Computed values

PBE run on β-Li3PO4, under uniaxial strain of +0.8% in the [001] direction finished: a = 6.136 angstrom, unit-cell parameter b = 5.268 angstrom, c-axis lattice parameter = 4.937 angstrom, crystallographic density D_x = 2.410 g/cm3, mean NN distance = 1.707 angstrom, min. Li–1NN distance = 1.938 angstrom [measured: Li3PO4 (Pmn21): a = 6.115, b = 5.239, c = 4.855 Å (diffraction, on the paper's own axes); unstrained Li3PO4 (lithiophosphate, Pmn21): density = 2.46 g/cm³ (measured specific gravity)]
PBE run on HfTiC in R3m, +0.5% biaxial strain in the (0001) plane finished: a = 3.215 angstrom, c-axis lattice parameter = 15.02 angstrom, crystallographic density D_x = 8.835 g/cm3, mean NN distance = 2.180 angstrom, min. Hf–1NN distance = 2.275 angstrom, distance from hafnium to the furthest atom in its first coordination sphere = 2.275 angstrom
PBEsol run on MgZnO2 in Pm, +2% biaxial strain in the (010) plane finished: a = 5.746 angstrom, unit-cell parameter b = 3.203 angstrom, c-axis lattice parameter = 10.51 angstrom, crystallographic density D_x = 4.177 g/cm3, mean NN distance = 1.982 angstrom, min. Zn–1NN distance = 1.981 angstrom
PBEsol run on AlScY6N8 in C2/m, monoclinic finished: a = 21.84 angstrom, unit-cell parameter b = 3.340 angstrom, c-axis lattice parameter = 5.816 angstrom, crystallographic density D_x = 5.641 g/cm3, mean NN distance = 2.337 angstrom, β (conventional cell) = 95.44 deg
r2SCAN run on AgCuPdAl in F-43m finished: a = 6.115 angstrom, crystallographic density D_x = 8.854 g/cm3, mean NN distance = 2.648 angstrom
PBE run on PtSi2C2Sn in Imm2 finished: a = 3.075 angstrom, unit-cell parameter b = 3.221 angstrom, c-axis lattice parameter = 17.40 angstrom, crystallographic density D_x = 7.592 g/cm3, mean NN distance = 2.009 angstrom, min. Pt–1NN distance = 2.387 angstrom
PBE+D3(BJ) run on NbSSe in P-6m2, hexagonal finished: a = 3.359 angstrom, c-axis lattice parameter = 11.83 angstrom, crystallographic density D_x = 5.860 g/cm3, mean NN distance = 2.530 angstrom
PBEsol run on hexagonal MoSi2 finished: a = 4.580 angstrom, c-axis lattice parameter = 6.574 angstrom, crystallographic density D_x = 6.346 g/cm3, mean NN distance = 2.554 angstrom, min. Si–1NN distance = 2.549 angstrom, distance from silicon to the furthest atom in its first coordination sphere = 2.664 angstrom [measured: a = 4.596, c = 6.55 Å (CrSi2 type, hexagonal, 300 K), density = 6.29 g/cm³ (C40, hexagonal, X-ray)]